tetragonal yttrium orthoniobate, -1% isotropic strain within the (001) plane by PBEsol -> direction-averaged hole mass mh (harmonic mean) 1.885 m₀, median optical transition energy 7.937 eV, E(ε) − E(0) 2.911 meV per atom, ⟨σ∥⟩ (tension positive) -3.581 GPa
cubic caesium hexafluoroiridate(IV) (Cs₂IrF₆) (Fm-3m, no. 225), +1% isotropic strain within the (111) plane by TM -> highest spin magnetic moment among all atomic sites 0.726 μB
Fe6Al2N (P4/mmm) by r²SCAN -> density of states N(E) averaged over approximately EF ± 0.2 eV 0.571 states/eV per atom, degree of spin polarisation around EF -47.16 %, highest spin magnetic moment among all atomic sites 2.657 μB
monoclinic Li₃NbS₂Se₂ (Cc, no. 9), Cc chemical order, 53% hetero-pairs by PBEsol -> formation energy from the elements -1.04 eV per atom
CH4N2Te (P21212) by optB88-vdW -> conduction-band effective mass 1.22 m₀
tetragonal Ba₂IrRhNb₂F₂ (P-4m2, no. 115), lattice parameters set to Ba₂IrRhSb₂F₂ values by r²SCAN -> density of states N(E) averaged over approximately EF ± 0.2 eV 1.002 states/eV per atom
LaFe2Si (P63/mmc) by HSE06 (remark: doubtful: the cell isn't fully relaxed) -> formation energy from the elements -0.21 eV per atom
tetragonal MgAg₅Zn₂ (I4/mmm, no. 139) by LDA (VWN) (remark: doubtful: the k-mesh, or the interpolation on it, may be too coarse) -> density of states N(E) averaged over approximately EF ± 0.2 eV 0.304 states/eV per atom
WIrO4 (Cmmm), +1% biaxial strain in the (100) plane by r²SCAN (remark: doubtful) -> E(ε) − E(0) 3.876 meV per atom
tetragonal CdMgO₂ (I-42d, no. 122) by SevenNet-0 (machine-learned potential) -> bulk modulus 103 GPa
trigonal MgZnO₂ (P3m1, no. 156), +1.5% uniaxial deformation along [11-20] by r²SCAN -> E(ε) − E(0) 1.087 meV per atom, uniaxial normal stress (compression negative) 1.954 GPa
NiFe (R-3m) by LDA -> density of states N(E) averaged over approximately EF ± 0.2 eV 1.058 states/eV per atom, ⟨vF⟩ 3.141 10⁵ m/s, degree of spin polarisation around EF -38.60 %, highest spin magnetic moment among all atomic sites 2.333 μB [measured: Fe0.5Ni0.5 (alloy, Fm-3m): ordered moment 2.6 μB (for Fe, neutron diffraction and magnetometry)]
orthorhombic BeHg₃TeS₃ (Amm2, no. 38) by r²SCAN -> theoretical smallest direct gap 0.308 eV
tetragonal CoIr₅Si₃ (I-4m2, no. 119) by LDA -> density of states N(E) averaged over approximately EF ± 0.2 eV 0.990 states/eV per atom
monoclinic Ba₅BiAsO₂ (Cm, no. 8), lattice parameters set to Ba₅BiSbO₂ values by PBEsol (remark: doubtful) -> direction-averaged hole mass mh (harmonic mean) 1.243 m₀
MoIrCuAl5 (P3m1) by HSE06 (remark: doubtful: it includes the strain energy of another functional's geometry) -> formation energy from the elements -0.40 eV per atom
monoclinic InGa₂NAsP (Pm, no. 6) by SevenNet-0 (machine-learned potential) (remark: without LO-TO splitting) -> ω_max(Γ) 440 cm⁻¹
Cr3Si-type Nb₃Rh by BLYP -> volume 17.9 Å³/atom [measured: volume 16.73 Å³/atom (diffraction)]
tetragonal Sc₆Cu₂Ga₃Sn (I4mm, no. 107) by MACE-MPA-0 (machine-learned potential) -> Hill shear modulus 29.83 GPa, Hill-averaged Young's modulus 79.00 GPa, elastic constant C11 124.9 GPa, elastic constant C12 33.93 GPa, elastic constant C13 68.25 GPa, elastic constant C33 84.61 GPa
orthorhombic Cu₆GaSb (Pmm2, no. 25) by PBEsol -> formation energy from the elements -0.02 eV per atom
cubic MgPt₄Ag (F-43m, no. 216) by PBEsol -> vL (polycrystal) 4.327 km/s, aggregate shear-wave velocity VS 2.175 km/s, Debye temperature from elastic constants 283.3 K
cubic Sc₃BiN (Pm-3m, no. 221) by rev-vdW-DF2 -> density of states N(E) averaged over approximately EF ± 0.2 eV 0.882 states/eV per atom, Hill shear modulus 41.51 GPa, Hill-averaged Young's modulus 109.6 GPa, elastic constant C11 153.4 GPa, elastic constant C12 76.11 GPa, elastic constant C44 43.53 GPa
fcc aluminium, sheared by +2.25% between the [001] and [110] axes by PET-OMat-S (machine-learned potential) -> E(ε) − E(0) 0.809 meV per atom, τ_shear 0.692 GPa
orthorhombic GaAl₄PAs₄ (Imm2, no. 44) by MACE-MPA-0 (machine-learned potential) -> bulk modulus 82 GPa